Calculations on trigonal EuSiN₂ (P3m1) with PET-OMat-S (machine-learned potential) yield a second-order elastic constant C$_{44}$ of 71.94 GPa.

Calculations on AgGaOS (No. 160) with r²SCAN (remark: doubtful: it includes the strain energy of another functional's geometry) yield a ΔH$_{f}$ of -0.72 eV per atom.

Calculations on Zr$_{10}$Al$_{3}$As$_{3}$ (No. 189) (at the lattice parameters of Zr$_{10}$Al$_{3}$Sb$_{3}$) with PBEsol yield an average DOS within approximately ±0.4 eV of the Fermi level of 0.627 states/eV per atom.

With PBEsol, we obtain for monoclinic ZrO$_{2}$ (No. 14) (-1.6% (010) biaxial strain) a directionally averaged hole effective mass (harmonic mean) of 1.395 m₀, a strain energy E$_{s}$ of 4.499 meV per atom and a mean biaxial stress (tension positive) of -3.800 GPa.

Calculations on SiGe (No. 51) with PBE yield a softest optical mode frequency at q = 0 (negative if unstable) of 99.14 cm-1.

Calculations on Mn$_{4}$ZnO$_{8}$ (No. 12) (+1.6% (001) biaxial strain) with PBE yield a cell length a of 10.16 Å, a lattice constant b of 5.948 Å, a unit-cell parameter c of 6.027 Å, a density of 4.557 g/cm³, an average distance from each atom to its closest neighbor of 1.955 Å and a shortest O–neighbor distance in the first coordination shell of 1.918 Å.

With PBE+D3(BJ), we obtain for WMoS$_{3}$Se (No. 156) (-1% (0001) biaxial strain) a softest optical mode frequency at q = 0 (negative if unstable) of 31.49 cm-1, a mean high-frequency relative permittivity of 12.57 and a directionally averaged long-wavelength refractive index of 3.545.

With PBE, we obtain for RhCoAs (Pnma) (+3.6% uniaxial strain along [010], other dimensions held) a total magnetic moment per atom of 0.16 Bohr magnetons per atom.

Calculations on Ga2BAs3 (Imm2) (-2% biaxial strain in the (010) plane) with LDA yield a cell volume per atom of 18.3 Å³/atom.

With LDA, we obtain for PbZnSe2 (R-3m) a second-order elastic constant C$_{44}$ of 7.18 GPa.

With PBE, we obtain for MgCdTe$_{2}$ (No. 115) (uniaxial strain ε = +2.4% along [001]) (remark: doubtful: it includes the strain energy of another functional's geometry) a strain energy E$_{s}$ of -0.210 meV per atom.

Calculations on Mg$_{2}$OsH$_{6}$ (No. 225) (+3% (111) biaxial strain) with PET-OMat-S (machine-learned potential) yield a strain energy E$_{s}$ of 6.699 meV per atom and a mean biaxial stress (tension positive) of 4.011 GPa.

Calculations on CaSrHf$_{2}$O$_{6}$ (No. 123) with PBEsol yield a conduction-band effective mass of 0.47 m₀.

With CHGNet 0.3.0 (machine-learned potential), we obtain for Cs$_{2}$SiF$_{6}$ (No. 225) (2.5 GPa) a cell volume per atom of 18.3 Å³/atom. As measured, Cs2SiF6 (Fm-3m) at ambient pressure has a volume of 19.52 Å³/atom (diffraction).

With PBEsol, we obtain for Ti2VMn2Zn3 (Amm2) (remark: doubtful) a calculated bandgap energy of 0.00 eV.

Calculations on KLaTi$_{2}$O$_{6}$ (No. 123) (uniaxial strain ε = -3% along [100]) with LDA yield a unit-cell parameter c of 7.825 Å, a density of 5.427 g/cm³, an average distance from each atom to its closest neighbor of 2.062 Å, a shortest K–neighbor distance in the first coordination shell of 2.690 Å, a maximum first-shell bond length around potassium of 2.873 Å and an average lateral strain of 0.758 %.

Calculations on ZrSi$_{2}$O$_{6}$ (No. 5) with PBE yield a directionally averaged hole effective mass (harmonic mean) of 4.180 m₀.

Calculations on Zr$_{2}$CN (No. 166) (-1% (0001) biaxial strain) with rev-vdW-DF2 yield a calculated bandgap energy of 0.00 eV.

Calculations on ScGa3O6 (Cm) with PBEsol (remark: doubtful) yield a directionally averaged hole effective mass (harmonic mean) of 4.133 m₀.

Calculations on PbCdSSe (P3m1) (+0.5% uniaxial strain along [11-20]) with PBEsol yield a directionally averaged hole effective mass (harmonic mean) of 0.475 m₀, a strain energy E$_{s}$ of 0.112 meV per atom and a uniaxial tensile stress (negative in compression) of 0.281 GPa.

Calculations on SnGe3Te4 (C2/m) (-1.2% uniaxial strain along [100]) with r²SCAN yield a maximum first-shell bond length around germanium of 3.080 Å and an average lateral strain of 0.346 %.

Calculations on TiPtSi (No. 62) (-2% (010) biaxial strain) with RPBE yield a calculated bandgap energy of 0.00 eV.

With MACE-MPA-0 (machine-learned potential), we obtain for Mg$_{4}$S$_{3}$Te (No. 156) a second-order elastic constant C$_{44}$ of 12.50 GPa, a Poisson's ratio (Voigt–Reuss–Hill average) of 0.353, a longitudinal sound velocity v$_{l}$ (polycrystalline) of 5.113 km/s, a shear sound speed (polycrystalline) of 2.438 km/s and a Debye temperature derived from elastic moduli of 275.9 K.

With PBEsol, we obtain for Ti$_{2}$WNiSi$_{4}$ (No. 6) a cell length a of 4.841 Å, a lattice constant b of 3.697 Å, a unit-cell parameter c of 6.180 Å, a density of 6.847 g/cm³, an average distance from each atom to its closest neighbor of 2.377 Å and a β (conventional cell) of 98.90 degrees.